Calculated properties

crystal; symmetry; experiment; theory; V/N [Å³ per atom]
SrCaGe; Pnma; volume 30.77 Å³/atom (diffraction); DFT (r2SCAN); 31
barium tin telluride (Ba4SnTe5); No. 44; -; DFT (r2SCAN); 42
potassium nickel sulfide (K2NiS2); No. 71; -; r2SCAN+rVV10; 22
cesium thorium telluride (CsTh2Te6); No. 38; -; r2SCAN+rVV10; 38
CdIn2I4; I-42m; -; r2SCAN+rVV10; 38
sodium bismuth titanium oxide (NaBiTi2O6); No. 99; -; DFT (r2SCAN); 13
ilmenite FeTiO3; R-3; volume 10.53 Å³/atom (diffraction); DFT (r2SCAN); 10
PbAs3; R-3m; -; r2SCAN+rVV10; 26
NaBiTe2; R-3m; -; r2SCAN+rVV10; 32
IrIBr2; No. 12; -; r2SCAN+rVV10; 28
potassium lanthanum oxide (KLaO2); No. 129; KLaO2 (R-3m): volume 18.49 Å³/atom (diffraction); hybrid DFT (HSE06); 22
OsIrBe2Si; P4/nmm; -; DFT (r2SCAN); 11
NiPS4; No. 2; -; DFT (r2SCAN); 21
BiSbO2I2; No. 99; -; r2SCAN+rVV10; 24
hafnium selenide (HfSe3); No. 11; -; r2SCAN+rVV10; 24
NaLiAu intermetallic; No. 62; -; DFT (r2SCAN); 20